DFT results

N12 run on InTe-II, -2% [111] uniaxial strain finished: V/N = 29.4 A^3/atom [experiment: unstrained InTe (Fm-3m): volume = 29.22 Å³/atom (diffraction)]
PBEsol run on Ga2MgSe2Te2 [C2], ε_biax = +2% in the (100) plane finished: V/N = 28.7 A^3/atom
r²SCAN+SOC run on In2PSb [R3m], under 6 GPa pressure finished: V/N = 27.6 A^3/atom
PBEsol run on PtIrSr2CN [F222] finished: V/N = 18.8 A^3/atom
PET-OMAD-S (machine-learned potential) run on Al2Ca3O6 [I4/mmm], under 6 GPa pressure finished: V/N = 11.0 A^3/atom [experiment: Al2Ca3O6 (Pm-3m) at ambient pressure: volume = 13.43 Å³/atom (diffraction)]
PBEsol run on V2Nb [Fd-3m] finished: V/N = 14.7 A^3/atom
TM run on AuNbTa2 [P4/mmm] finished: V/N = 17.6 A^3/atom
optB88-vdW run on LaBrI2 [Cmcm], ε_biax = +3% in the (010) plane finished: V/N = 39.2 A^3/atom